DFT results

We ran hybrid DFT (HSE06) on V2Ru3Ir3 (P-6m2) and found that its density of states within about 0.4 eV of the Fermi level is 0.771 states/eV per atom.

We ran DFT (r2SCAN) on Ca2AlCrF10 (P-1) and found that its energy of formation is -3.81 eV per atom.

We ran DFT (r2SCAN) on TiAu2 (I4/mmm) and found that its net moment is 0.18 μB per atom.

When Ba3ScFe2O9 (P-3m1) is calculated with hybrid DFT (HSE06), the density of states within about 0.4 eV of the Fermi level is 0.121 states/eV per atom, the spin polarisation near the Fermi level is 89.93 % and the largest spin moment on one atom is 3.376 μB.

We ran HSE12s on Ca2Ta3NbRu6 (I4mm) and found that its volume is 17.0 Å³ per atom.

When S at the Te position (S(Te)) (site 1 of 3) in Sn4Te5 (P-3m1) (with 5% sulfur) is calculated with r2SCAN+rVV10, the density of states within about 0.4 eV of the Fermi level is 0.439 states/eV per atom.

When the (11-20) BaPdAg2 surface (R-3m) (9.3 Å slab) is calculated with rev-vdW-DF2, the work function is 3.64 eV.

We ran hybrid DFT (HSE06) on neutral antisite Ge on the S sublattice (Ge(S)) in Ge4SSeTe2 (R3m) (32-site supercell, all Δμ = 0 relative to the elemental phases) (remark: doubtful: it includes the strain energy of another functional's geometry) and found that its defect formation energy is 1.72 eV.

We ran DFT (r2SCAN) on the (11-20) SrNiGe2 surface (R-3m) (8.0 Å slab) and found that its surface energy is 0.89 J/m².

When Co substituting for Ru in Y3RuO7 (C2221) (1 in 4) is calculated with hybrid DFT (HSE06) (remark: not the ground state), the calculated gap between filled and empty levels is 1.687 eV, the net spin moment of the cell is 11 μB and the largest spin moment on one atom is 1.827 μB.

We ran DFT-PBEsol on the (110) α-iron surface (9.9 Å slab) and found that its work function is 4.97 eV. In the lab, it shows a work function of 5.12 eV ((110) face).

When Cd at the Si position (Cd(Si)) in hexagonal C40 titanium disilicide (with 5.56% cadmium) is calculated with DFT-PBEsol, the density of states within about 0.4 eV of the Fermi level is 0.507 states/eV per atom.

When Hf2Zr2Zn2In5 (Pm) is calculated with r2SCAN+SOC, the energy of formation is -0.33 eV per atom.

We ran DFT-PBEsol on F at the O position (F(O)) (site 4 of 8) in LaAlTa2O8 (Cm) (with 6.25% fluorine) (remark: doubtful) and found that its net spin moment of the cell is 0.333 μB and its largest spin moment on one atom is 0.050 μB.

When ZnAs4 (P21/c) is calculated with revTPSS, the density of states within about 0.4 eV of the Fermi level is 0.119 states/eV per atom.

We ran HISS on the (001) In2GaSb3 surface (C2/m) (16.8 Å slab) and found that its density of states within about 0.2 eV of the Fermi level is 0.381 states/eV per atom.

When the (10-10) surface plane of dihafnium silicide (Hf2Si) (P-62m) (12.5 Å slab) is calculated with HSEsol (remark: doubtful: it includes the strain energy of another functional's geometry), the surface energy is 2.45 J/m².

When Si at the Ga position (Si(Ga)) (site 4 of 4) in Ga6AsSb5 (R3) (sublattice concentration 1/12) is calculated with SevenNet-0 (machine-learned potential), the substitution energy is 0.70 eV.

We ran DFT (r2SCAN) on Y2Ag2Ga3 (C2/m) and found that its mean distance from Ga to its 5 nearest neighbours is 2.662 Å.

We ran hybrid DFT (HSE06) on the (100) YNbSi surface (P4/nmm) (5.9 Å slab) and found that its density of states within about 0.2 eV of the Fermi level is 0.905 states/eV per atom.

When a neutral native Hf interstitial (Hf(i)) in HfZrTaS6 (P312) (simulation box of 27 atoms) is calculated with r2SCAN+D3(BJ), the density of states within about 0.4 eV of the Fermi level is 0.393 states/eV per atom.

We ran WC on Na substituting for Al in Cu3Al (Pmmn) (25% Na) and found that its density of states within about 0.4 eV of the Fermi level is 0.302 states/eV per atom.

We ran DFT (r2SCAN) on the (11-20) LaIrCoO6 surface (P312) (10.1 Å slab) (remark: doubtful) and found that its mean distance to the nearest neighbour is 1.902 Å, its distance between the film's outermost nuclei is 9.428 Å and its shortest distance between two atoms is 1.669 Å.

When Zr substituting for La in NaLa2FeO6 (R-3) (1 in 6) is calculated with hybrid DFT (HSE06), the calculated gap between filled and empty levels is 1.189 eV, the net spin moment of the cell is 8 μB and the largest spin moment on one atom is 2.767 μB.

We ran SOGGA on a neutral Ti vacancy (V(Ti)) (site 1 of 2) in ordered Hf0.2Ti0.8S2 (P-3m1) (45-site supercell, all Δμ = 0 relative to the elemental phases) (remark: doubtful: it includes the strain energy of another functional's geometry) and found that its defect formation energy is 5.46 eV.

We ran hybrid DFT (HSE06) on Cs2AuBr7 (I4/mmm) and found that its calculated widest gap near the Fermi level is 2.068 eV and its calculated gap between filled and empty levels is 2.068 eV.

When Fe at the Co position (Fe(Co)) in Sr3CoC3N3 (P63/m) (sublattice concentration 1/4) is calculated with DFT (r2SCAN), the net spin moment of the cell is 1 μB and the largest spin moment on one atom is 1.069 μB.

When VS (Pnma) is calculated with DFT (r2SCAN), the volume is 13.5 Å³ per atom. As measured, it has a volume of 14.11 Å³/atom (diffraction).

When Ti6Al2P (P-62m) is calculated with DFT (LDA), the density of states within about 0.4 eV of the Fermi level is 0.982 states/eV per atom.

When the (100) FrCuO2 surface (Cmcm) (5.5 Å slab) is calculated with r2SCAN+D4, the ionization potential is 3.06 eV.

When V3Cr5 (P4/mmm) is calculated with hybrid DFT (HSE06), the density of states within about 0.2 eV of the Fermi level is 0.484 states/eV per atom.

We ran mTASK on I at the Te position (I(Te)) (site 1 of 3) in Sr6SeTe5 (C2/m) (sublattice concentration 1/15) and found that its calculated widest gap near the Fermi level is 3.518 eV and its calculated gap between filled and empty levels is 0.000 eV.